DFT results

Task: estimate the DFT-PBEsol result for YAl2InN4 [P2/m].
Answer: unit-cell edge length a 5.343 Å, b lattice parameter 3.144 Å, unit-cell parameter c 5.443 Å, crystal density 6.016 g/cm3, mean nearest-neighbor separation 2.137 Å and average distance d$_{avg}$ from In to the 6 nearest atoms 2.316 Å

Q: What does BLYP give for chalcopyrite ZnGeAs$_{2}$?
A: The mean atomic volume is 25.5 A^3/atom.
When ZnGeAs2 (I-42d) is measured, the volume is 22.40 Å³/atom (diffraction).

Q: What does MACE-MPA-0 (machine-learned potential) give for a neutral Ge vacancy in rutile GeO2 [P42/mnm] (24-atom cell, Ge-rich)?
A: The formation energy E$_{f}$ is 10.69 eV.

Task: estimate the DFT-PBEsol result for Zr$_\text{i}^{0}$ in ordered Hf$_{0.25}$Zr$_{0.75}$O$_{2}$ [I$\bar{4}$2m, #121] (24-atom simulation cell, with respect to the elemental phases) (remark: doubtful: it includes the strain energy of another functional's geometry).
Answer: formation energy E$_{f}$ 1.86 eV

Q: What does PET-OMat-S+D3(BJ) (machine-learned potential) give for Ga$_\text{In}^{0}$ (site 3 of 3) in In$_{3}$Ga$_{2}$AlP$_{6}$ [P3m1, #156] (36-atom simulation cell, with respect to the elemental phases)?
A: The formation energy E$_{f}$ is -0.54 eV.

Task: estimate the DFT (r2SCAN) result for fluorite-type LaH2 [Fm-3m] (remark: doubtful: it includes the strain energy of another functional's geometry).
Answer: E$_{f}$ -0.75 eV atom⁻¹
Experiment gives it a formation enthalpy of -48.3 kcal/mol (298 K).

Task: estimate the DFT-PBEsol result for Mg$_{4}$ZrTiO$_{8}$ [C2/m, #12].
Answer: unit-cell edge length a 10.50 Å, b lattice parameter 5.991 Å and unit-cell parameter c 6.133 Å

Q: What does RPBE give for WGe2 [I4/mmm] (remark: doubtful: it includes the strain energy of another functional's geometry)?
A: The E$_{f}$ is 0.21 eV atom⁻¹.

Q: What does DFT (LDA) give for MnNiS$_{2}$ [R$\bar{3}$m, #166]?
A: The E$_{f}$ is -0.40 eV atom⁻¹.

Q: What does DFT-PBE give for N$_\text{C}$ in NbC [I4/mmm, #139] (biaxial ε$_{∥}$ = +1.6% on (001), doping level 1/16)?
A: The energy of substitution is -1.02 eV.

Q: What does PBE+D3 give for a 2D slab of CaCdI$_{4}$ [P2/m, #10] (4L)?
A: The ionisation energy is 6.32 eV.

Q: What does PET-OMAD-S (machine-learned potential) give for Ta$_{2}$NbGe$_{6}$ [C222, #21]?
A: The minimum optical phonon frequency ω$_{min}$ at the Γ point (imaginary modes negative) is 101.6 1/cm.

Task: estimate the DFT-PBE result for TiNb$_{2}$CN$_{2}$ [P$\bar{3}$m1, #164].
Answer: N(E) within ~0.4 eV of E$_{F}$ 0.435 states/eV per atom

Q: What does r2SCAN+rVV10 give for a neutral Te vacancy (site 1 of 3) in WMoSTe3 [P3m1] (24-atom cell, from the pure elements) (remark: doubtful: it includes the strain energy of another functional's geometry)?
A: The formation energy E$_{f}$ is 2.45 eV.

Task: estimate the MACE-MPA-0 (machine-learned potential) result for MoW$_{3}$Pt$_{6}$Au$_{6}$ [I4mm, #107].
Answer: E$_{f}$ 0.29 eV atom⁻¹

Q: What does DFT-PBEsol give for V$_\text{Ni}^{0}$ (site 4 of 4) in FePtPd$_{2}$Ni$_{4}$ [Pmm2, #25] (-0.5% biaxial strain in the (010) plane ({100} in the parent tetragonal cell), 32-atom supercell)?
A: The mean radial displacement of the defect's first coordination shell (positive outward) is -0.022 Å and the displacement d$_{max}$ of the most displaced host atom is 0.069 Å.

Task: estimate the DFT-PBEsol result for C$_\text{N}$ in 2H-AlN (biaxial ε$_{∥}$ = +0.75% on (0001), doping level 1/18).
Answer: max. atomic spin moment m$_{s}$ 0.276 μ_B

Task: estimate the DFT-PBEsol result for a (0001)-cut slab of Pb$_{3}$Sn (ca. 11 Å thick, outermost lead exchanged for germanium).
Answer: mean nearest-neighbor separation 2.959 Å, thickness d from the bottommost to the topmost atom 8.041 Å and nearest-neighbour distance from a substitution site to the rest of the slab 2.913 Å

Q: What does vdW-DF give for Y$_\text{La}^{0}$ in LaYO$_{3}$ [P3m1, #156] (30-atom simulation cell, with respect to the elemental phases) (remark: doubtful: it includes the strain energy of another functional's geometry)?
A: The formation energy E$_{f}$ is -0.54 eV.

Task: estimate the DFT (r2SCAN) result for B2 ScRh [Pm$\bar{3}$m, #221].
Answer: computed electronic gap between occupied and empty levels 0.000 eV

Q: What does DFT-PBEsol give for LaGa$_{2}$ (11$\bar{2}$0) [P6/mmm, #191] (film 10.7 angstroms in thickness)?
A: The work function φ is 3.88 eV.

Q: What does DFT-PBEsol give for V$_\text{Ir}^{0}$ (site 1 of 2) in Ir$_{4}$ZnAlB$_{4}$ [C2/m, #12] (cell size N$_{atoms}$ = 30) (remark: doubtful: the average over energy may be far from the value at the Fermi level itself, and can even change the other way)?
A: The N(E) within ~0.4 eV of E$_{F}$ is 0.224 states/eV per atom.

Task: estimate the DFT-PBE result for a sheet of VCrO2Cl2.
Answer: unit-cell edge length a 3.266 Å, b lattice parameter 3.836 Å, mean nearest-neighbor separation 2.104 Å, thickness d from the bottommost to the topmost atom 5.154 Å, average distance d$_{avg}$ from Cr to the 4 nearest atoms 2.020 Å and average distance d$_{avg}$ from V to the 4 nearest atoms 2.028 Å

Q: What does MACE-MPA-0 (machine-learned potential) give for Pd4Ag5Sn3 [P3m1]?
A: The E$_{f}$ is -0.22 eV atom⁻¹.

Task: estimate the DFT-PBE result for F substituting for O (site 2 of 7) in ScInSiGeO7 [P1] (1 in 21).
Answer: energy of substitution 0.88 eV

Task: estimate the GLLB-SC result for InAlPAs [R3m, #160].
Answer: computed E$_{g}$ (direct) 1.467 eV

Q: What does SevenNet-0 (machine-learned potential) give for the (0001) surface of C40 CrSi2 [P6222] (8.4 Å film)?
A: The E$_{surf}$ is 1.51 J/m².

Task: estimate the PW91 result for the (111) surface of Au [Fm-3m] (7.1 Å film).
Answer: N(E) within ~0.2 eV of E$_{F}$ 0.315 states/eV per atom

Task: estimate the MACE-MPA-0 (machine-learned potential) result for V$_\text{O}^{0}$ (next to 3 Sc) in Sc$_{2}$ZnO$_{4}$ [R3m, #160] (28-atom simulation cell, with respect to the elemental phases).
Answer: formation energy E$_{f}$ 6.62 eV

Task: estimate the DFT-PBEsol result for a (110)-cut slab of InAs (ca. 9 Å thick, outermost arsenic exchanged for nitrogen).
Answer: electron affinity (EA) 4.70 eV

Q: What does MACE-MPA-0 (machine-learned potential) give for V$_\text{Te}^{0}$ in Sn$_{2}$S$_{2}$SeTe [P3m1, #156] (24-atom simulation cell, with respect to the elemental phases) (remark: doubtful: it includes the strain energy of another functional's geometry)?
A: The formation energy E$_{f}$ is 0.39 eV.

Task: estimate the SevenNet-0 (machine-learned potential) result for CoCuGa$_{3}$ [P3m1, #156] (remark: without LO-TO splitting).
Answer: highest optical phonon frequency at Γ 231 1/cm